At the r2SCAN+U level, Ba2MnTaO6 (I4/mmm, no. 139) shows a bulk modulus of 148 GPa. At the GGA-PBEsol level, Ti3Fe4Ge6 (P21/m) shows a bulk modulus of 139 GPa. According to r2SCAN+U, Ba8V7O22 (C2/m, no. 12) has a bulk modulus of 96 GPa. In experiments on BeSe (zinc blende (B3), F-43m), the bulk modulus is 92.2 GPa (powder, 300 K). At the r²SCAN level, B8 beryllium selenide shows a bulk modulus of 93 GPa.